First-principles data

With r²SCANh, we obtain for C12H8AuN5O3 in C2, No. 5 (+1.5% equibiaxial strain in (001)) a computed band gap of 2.24 eV.
Calculations on molybdenum tungsten oxide (Mo$_3$WO$_{12}$) in No. 8 with LC-ωPBE yield a computed band gap of 8.32 eV.
With HSE06, we obtain for scandium tin tantalum oxide (ScSn$_2$TaO$_6$) in No. 225 a computed band gap of 2.77 eV.
With HSE06, we obtain for manganese palladium phosphide (MnPdP) in No. 189 (UUD spin structure) a computed band gap of 0.00 eV.
Calculations on CoPtAs in F-43m with HSE06 yield a computed band gap of 0.00 eV.
With r²SCAN, we obtain for barium zinc oxide (BaZnO$_2$) in No. 152 (+1% uniaxial deformation along [0001]) a computed band gap of 2.81 eV.
With r²SCAN, we obtain for Co3Pt in I4/mmm (-4.5% uniaxial strain along [001]) a computed band gap of 0.00 eV.
Calculations on UCo2Ni2In in Pm with PBEsol yield a computed band gap of 0.00 eV.
Calculations on Br3 C2 N1 in No. 36 (at 3 gigapascals) with N12-SX yield a computed band gap of 3.82 eV.
Calculations on palladium bismuth telluride (Pd$_2$BiTe) in No. 187 (+2.4% strain along [1-100], no Poisson relaxation) with PBEsol yield a computed band gap of 0.00 eV.
With DD-RSH-CAM, we obtain for Ga1 S1 Se1 in No. 2 a computed band gap of 1.82 eV.
With DD-RSH-CAM, we obtain for scandium niobium fluoride (ScNbF$_8$) in No. 38 a computed band gap of 9.47 eV.
Calculations on VPtSe4 in No. 12 with HSE06 yield a computed band gap of 0.00 eV.
With HSE06, we obtain for Ag2GeS2Te in Imm2 a computed band gap of 1.05 eV.
Calculations on zircon-type ScPO4 in I41/amd (+0.8% uniaxial strain along [100]) with mBJ yield a computed band gap of 5.70 eV. Experiment gives unstrained ScPO4 (I41/amd) an optical gap of 7.5 eV (powder, exciton peak in VUV luminescence excitation spectrum).
With HSE06, we obtain for copper aluminum fluoride (CuAlF$_6$) in No. 147 (-2.4% (0001) biaxial strain, out-of-plane dimension fixed) (remark: doubtful) a computed band gap of 3.60 eV.